When ErO4V (I41/amd) is measured, the bulk modulus is 134 GPa (single crystal, single-crystal XRD in helium).
Q: What does rev-vdW-DF2 give for ErO4V in I41/amd, #141?
A: The bulk modulus B0 is 143 GPa.

Measurements on Ca5(PO4)3F (P63/m) find a bulk modulus of 94 GPa (fluorapatite, mineral, ultrasonic).
Q: What does r2SCAN0 give for Ca5(PO4)3F in P63/m?
A: The bulk modulus B0 is 98 GPa.

Task: estimate the PBEsol, Reuss's bound, as under hydrostatic pressure result for BrCuSe3 in Pmna, #53.
Answer: bulk modulus B0 14 GPa

As measured, O2U (Fm-3m) has a bulk modulus of 209 GPa (from measured elastic constants).
Q: What does r2SCANh give for uraninite (O2U)?
A: The bulk modulus B0 is 210 GPa.

Task: estimate the rev-vdW-DF2 result for AuIn2 in Fm-3m, #225.
Answer: bulk modulus B0 58 GPa

In experiments on TeZn (F-43m), the bulk modulus is 51 GPa (zincblende).
Q: What does BEEF-vdW give for zinc-blende TeZn?
A: The bulk modulus B0 is 40 GPa.

Measurements on CTa (Fm-3m) find a bulk modulus of 330 GPa (298 K, isothermal).
Task: estimate the revPBE+D3 result for rock-salt CTa in Fm-3m, #225.
Answer: bulk modulus B0 346 GPa

Experimentally, C2GeTi3 (P63/mmc) has a bulk modulus of 197 GPa (powder, diamond-anvil X-ray diffraction).
Q: What does HSEsol give for C2GeTi3 MAX phase?
A: The bulk modulus B0 is 205 GPa.

As measured, Ge3O11Pb5 (P3) has a bulk modulus of 39.44 GPa (trigonal, single crystal, 298 K, Hill average of single-crystal constants, adiabatic, resonance).
Task: estimate the optB88-vdW result for Ge3O11Pb5 in P3, #143.
Answer: bulk modulus B0 40 GPa

Task: estimate the AM05 result for Fe3Si in Fm-3m.
Answer: bulk modulus B0 225 GPa

In experiments on C2MgNa2O6 (R-3), the bulk modulus is 71.1 GPa (single crystal, synchrotron single-crystal XRD in a diamond-anvil cell to 13.7 GPa).
Q: What does r2SCAN, Reuss's bound at 300 K give for eitelite C2MgNa2O6?
A: The bulk modulus B0 is 64 GPa.

In experiments on Li (Im-3m), the bulk modulus is 12.1 GPa.
Task: estimate the r2SCAN+D4 result for bcc Li.
Answer: bulk modulus B0 13 GPa

Experimentally, MoSe2 (P63/mmc) has a bulk modulus of 45.7 GPa.
Q: What does HSEsol, Reuss's bound, as under hydrostatic pressure give for 2H-MoSe2 in P63/mmc, #194?
A: The bulk modulus B0 is 20 GPa.

Experiment gives CoP3 (Im-3) a bulk modulus of 152 GPa (skutterudite).
Task: estimate the r2SCAN+D4 result for CoP3 skutterudite.
Answer: bulk modulus B0 163 GPa

Q: What does MS2 give for perovskite O3ScSm?
A: The bulk modulus B0 is 177 GPa.

In the lab, RbF (Fm-3m) shows a bulk modulus of 26.2 GPa (NaCl structure, 298 K, adiabatic).
Task: estimate the AFQMC, under hydrostatic pressure result for rock-salt RbF in Fm-3m (on the r2SCAN structure) (remark: in a supercell of 8 atoms, carried to the infinite crystal by the RPA).
Answer: bulk modulus B0 27 GPa